Computed values

Q: What does GGA-PBE give for Sr2ScTaO6 (C2/m)?
A: The volume per atom is 13.5 Å3/atom.

Q: What does MACE-MPA-0 (machine-learned potential) give for Hg2Nb2O7 (Fd-3m) (under biaxial strain of +0.5% in the (001) plane)?
A: The strain-induced change in total energy is 0.429 meV atom⁻¹ and the mean biaxial stress (tension positive) is 0.991 GPa.

Task: estimate the vdW-DF-cx result for ZrNbTi2Si4 (Pmmm) (at 2.5 gigapascals).
Answer: electronic DOS in a window of about ±0.2 eV centered on the Fermi energy 0.559 states/eV per atom

Q: What does rVV10 give for Pb2ZnF6 (I4/mmm) (at 2.5 gigapascals)?
A: The ΔV/V0 is -3.091 %.

Task: estimate the SCAN result for In2AgCuCl8 (P-4) (keeping the Sc2AgCuCl8 lattice).
Answer: computed lowest direct band-gap energy E_dir 1.518 eV

Q: What does GGA-PBEsol give for Pt6CoNiSi8 (Cm) (+3% biaxial strain parallel to (001), zero out-of-plane strain)?
A: The average nearest-neighbor distance is 2.385 angstrom, the minimum first-shell distance around Si is 2.336 angstrom and the longest Si–X distance (X = first-shell neighbor) is 2.996 angstrom.

Task: estimate the PET-OMAD-S (machine-learned potential) result for In6N5P (P3m1) (-1.6% biaxial strain in the (0001) plane).
Answer: volume per atom 16.6 Å3/atom

Task: estimate the GGA-PBEsol result for Ti7C3N4 (I4mm).
Answer: a 2.999 angstrom, c-axis length 29.74 angstrom, theoretical density 5.304 g cm⁻³, average nearest-neighbor distance 2.110 angstrom, minimum first-shell distance around N 2.093 angstrom and longest N–X distance (X = first-shell neighbor) 2.143 angstrom

Task: estimate the GFN1-xTB (tight binding) result for a sheet of ZrMoS4 (+2% biaxial strain in its plane).
Answer: computed band gap 0.23 eV

Q: What does r2SCAN+rVV10 give for MgSn3O4 (Cm) ([001] axis strained uniaxially by +2.4%)?
A: The computed band gap is 1.40 eV.

Task: estimate the CHGNet 0.3.0 (machine-learned potential) result for β′-AgZn.
Answer: bulk elastic modulus 84 GPa

Q: What does GGA-PBEsol give for CrPtO2 (C2/m) (+2% biaxial strain parallel to (010), zero out-of-plane strain)?
A: The net spin moment is 0.00 μ_B/atom.

Task: estimate the PBE+U result for BaCo2Mn2O8 (C2/m).
Answer: net spin moment 0.00 μ_B/atom

Task: estimate the PBE+U result for WSi3O8 (Cmmm).
Answer: volume per atom 8.9 Å3/atom

Q: What does PBE+U give for Cs2Cu3MnO4 (Ibam)?
A: The maximum spin magnetic moment on a single atom is 4.480 μB.

Q: What does LDA give for a sheet of HfZrSe4 (+3% biaxial strain in its plane)?
A: The strain-induced change in total energy is 17.41 meV atom⁻¹ and the average in-plane stress (tensile positive) is 2.308 N/m.

Q: What does GGA-PBE give for copper diphosphide (P2_1/c) (+1% biaxial strain parallel to (010), zero out-of-plane strain)?
A: The computed band gap is 0.80 eV.
As measured, unstrained CuP2 (P21/c) has a band gap of 1.51 eV (optical absorption edge at room temperature).

Q: What does PBE+U give for Ba2Lu2Mn4O11 (Cmmm)?
A: The formation energy per atom is -2.75 eV per atom.

Q: What does PBE+U give for Ba2CoO3 (C2/c)?
A: The formation energy per atom is -2.42 eV per atom.

Q: What does GGA-PBE give for Sm3Co11B4 (P6/mmm)?
A: The volume per atom is 12.1 Å3/atom.

Task: estimate the r²SCAN result for a sheet of In2SeS.
Answer: me* 0.23 m_e

Task: estimate the GGA-PBE result for CsGeBrI2 (Cm).
Answer: me* 0.32 m_e

Task: estimate the PET-MAD-S 1.6+D3(BJ) (machine-learned potential) result for Na2CaOF2 (P4/mmm) ([001] axis strained uniaxially by +1%).
Answer: volume per atom 16.2 Å3/atom

Task: estimate the PET-OMAD-S (machine-learned potential) result for ScTaIn2As2 (F222) (remark: without LO-TO splitting).
Answer: highest Γ-point phonon frequency 306 cm^-1

Task: estimate the LDA result for Pd4AuCuSn2 (Amm2).
Answer: volume per atom 15.5 Å3/atom

Task: estimate the LDA result for SnGe3O8 (C2/m) ([001] axis strained uniaxially by +1%).
Answer: a 8.840 angstrom, b-axis length 5.905 angstrom, c-axis length 4.530 angstrom, theoretical density 6.526 g cm⁻³, average nearest-neighbor distance 1.895 angstrom and minimum first-shell distance around Sn 2.011 angstrom

Q: What does MACE-MPA-0 (machine-learned potential) give for Mn2Fe4CdGe (R-3m)?
A: The formation energy per atom is 0.17 eV per atom.

Q: What does MEAM (force field) give for MnFeCo2Ni4 (Pmm2) ([100] axis strained uniaxially by -2%)?
A: The volume per atom is 11.2 Å3/atom.

Q: What does r2SCAN+SOC give for ZrWSiN (R3m) (at 15 GPa)?
A: The electronic DOS in a window of about ±0.2 eV centered on the Fermi energy is 0.529 states/eV per atom and the average vF is 3.955 10⁵ m/s.

Q: What does GGA-PBEsol give for a sheet of AuCuO4F2?
A: The ionisation energy is 6.64 eV.

Q: What does GGA-PBEsol give for Ti4Ru5Ni (P4/mmm) (under biaxial strain of -0.5% in the (110) plane)?
A: The a is 3.052 angstrom, the c-axis length is 14.67 angstrom, the theoretical density is 9.183 g cm⁻³, the average nearest-neighbor distance is 2.581 angstrom, the minimum first-shell distance around Ru is 2.533 angstrom and the longest Ru–X distance (X = first-shell neighbor) is 3.052 angstrom.

Task: estimate the GGA-PBEsol result for tetragonal dimolybdenum nitride ([100] axis strained uniaxially by -0.75%).
Answer: volume per atom 11.7 Å3/atom
Experimentally, unstrained Mo2N (I41/amd) has a volume of 11.76 Å³/atom (diffraction).